Computed values

GFN1-xTB (tight binding) predicts that NbSSe (space group P-6m2) (P-6m2 order with 30% unlike pairs) has a V/N of 17 Å3/atom.

DFT (PBEsol) predicts that alpha-germanium telluride (space group R3m) (at 2 GPa) has a V/N of 26 Å3/atom. Experiment gives GeTe (Fm-3m) at ambient pressure a volume of 26.81 Å³/atom (diffraction).

MACE-MPA-0 (machine-learned potential) predicts that WMo2 (space group Fmmm) (+2% uniaxial strain along [010]) has a V/N of 16 Å3/atom.

DFT (PBE) gives LaYCu2O4 (space group C2/m) a V/N of 17 Å3/atom.